r²SCAN+D3(BJ) predicts that tetragonal MgCu2SiS4 [I-42m] has an electron effective mass of 0.31 m_e.

LDA gives tetragonal SrAuZn2Ga [I4mm] a computed bandgap of 0.0 eV.

HSE06 predicts that SrPdF6 [Fm-3m] (remark: without LO-TO splitting) has a top zone-centre optical mode of 634 cm-1.

PBEsol gives rhombohedral Hf5GeN8 [R-3m] a polycrystalline longitudinal sound velocity of 5.654 km/s, an aggregate shear-wave velocity VS of 2.828 km/s and a Debye temperature from elastic constants of 405.6 K.

r²SCAN gives Ca2MgTe3 [Immm] a frequency of the highest optical mode at Γ in the computed cell of 240.0 cm-1.

LDA (VWN) predicts that MoWC2 [P-1] (remark: doubtful: it includes the strain energy of another functional's geometry) has a formation energy referenced to the Cmcm phases of WC and MoC of -5.484 meV per atom.

PET-OMat-S (machine-learned potential) gives orthorhombic HfTa3C4 [Cmmm] a ΔHf of -0.8 eV/atom.

OFR2 gives tetragonal WPt5Al4 [P4/mmm] (remark: doubtful: it includes the strain energy of another functional's geometry) a ΔHf of -0.7 eV/atom.

HSE06 gives tetragonal NaBa4CuC2O10 [I-42m] (at 6 GPa) a computed bandgap of 2.9 eV.

LDA predicts that tetragonal YTa2Ge2 [I4/mmm] has a near-Fermi-level density of states (DOS, window half-width ≈ 0.2 eV) of 0.293 states/eV per atom.

PET-OMat-S (machine-learned potential) predicts that monoclinic Cu4SnGeS6 [Cm] (remark: without LO-TO splitting) has a top zone-centre optical mode of 355 cm-1.

HSE06 predicts that triclinic AlGa3PAs2Sb [P1] has a frequency of the highest optical mode at Γ in the computed cell of 401.5 cm-1 and a formation energy referenced to the I-4 phases of Ga4PAs2Sb and Al4PAs2Sb of 2.342 meV per atom.

PBEsol predicts that Ru3ZnSiGe [I4/mmm] has a volume per atom of 13 A^3/atom.

Measurements on OsB2 (orthorhombic, Pmmn) find a band gap of 0 eV (metallic, no gap). HSE06 predicts that hexagonal osmium diboride has a computed bandgap of 0.0 eV.

r²SCAN+rVV10 gives tetragonal LaCoAl5 [P4/mmm] (remark: doubtful: it includes the strain energy of another functional's geometry) a ΔHf of -0.4 eV/atom.

HSE06+D3(BJ) gives HgHBr [P1] a computed minimum direct band gap of 2.965 eV.

r²SCAN gives tetragonal ordered Mg0.2Cd0.8Se [I-4m2] a hole effective mass (harmonic mean over directions) of 0.324 m_e, an isotropic shear modulus μ (Hill approximation) of 15.79 GPa, a modulus of elasticity (Hill average) of 43.00 GPa, a stiffness matrix element C11 of 78.16 GPa and a stiffness matrix element C12 of 31.69 GPa.

HSE06 predicts that HfTaNbSi6 [P2] has a computed bandgap of 0.0 eV.

optB88-vdW gives monoclinic Ti6NbMoGe4 [C2/m] a near-Fermi-level density of states (DOS, window half-width ≈ 0.4 eV) of 0.741 states/eV per atom.

revM11 predicts that tetragonal Al4P2AsSb [I-42m] has a computed minimum direct band gap of 5.830 eV.

r²SCAN+rVV10 gives tetragonal Be2SnSiAs4 [I-4] a ΔHf of -0.3 eV/atom.

PBEsol gives orthorhombic Hf3TiIn [Imm2] (+2% uniaxial strain along [100]) a near-Fermi-level density of states (DOS, window half-width ≈ 0.2 eV) of 1.057 states/eV per atom, a strain energy Es of 1.209 meV per atom and a uniaxial normal stress (compression negative) of 1.101 GPa.

PET-OMat-S (machine-learned potential) gives hexagonal IrPd [P-6m2] a stiffness matrix element C44 of 49.08 GPa, a Poisson's ratio from the Hill-averaged bulk and shear moduli of 0.353, a polycrystalline longitudinal sound velocity of 4.530 km/s, an aggregate shear-wave velocity VS of 2.160 km/s and a Debye temperature from elastic constants of 294.3 K.

LDA predicts that Hf2MoVN2 [Pm] (remark: doubtful: it includes the strain energy of another functional's geometry) has a ΔHf of -1.2 eV/atom.